First-principles data

crystal & symmetry & case & theory & result & observed \\
\hline
GaAl5PSb5 & Pm & - & PET-OMat-S (machine-learned potential) & K$_0$ 51 GPa & - \\
Sc$_2$InN$_3$(001) & Immm & 9.7 Å thick layer & LDA & CBM depth below vacuum 3.02 eV & - \\
RhPt(110) & P4/mmm & 5.8 Å thick layer & PBEsol & density of states N(E) averaged over approximately E$_F$ ± 0.2 eV 1.806 states/eV per atom & - \\
ZrTa2C3 & P-3m1 & - & PBEsol & density of states N(E) averaged over approximately E$_F$ ± 0.2 eV 0.286 states/eV per atom & - \\
GeTiO$_4$ & P$\bar{4}$2$_1$m & - & r2SCAN & lattice parameter along the a axis 4.496 Å; lattice constant c 5.884 Å; mass per unit volume 5.152 g/cc; average distance from each atom to its closest neighbor 1.903 Å; minimum interatomic distance 1.888 Å & - \\
PdAl$_2$(111) & Fm$\bar{3}$m & 10.3 Å thick layer & PBE & surface energy 1.09 J/m^2 & - \\
Pb$_3$STe$_2$(100) & I4/mmm & 11.1 Å thick layer & r2SCAN & CBM depth below vacuum 4.31 eV & - \\
rhombohedral WS$_2$ & - & two-dimensional crystal, 1 monolayer & PBE & computed band gap 1.98 eV & WS2 (R3m): optical gap = 2.02 eV (film, 1 layer, photoluminescence band centre) \\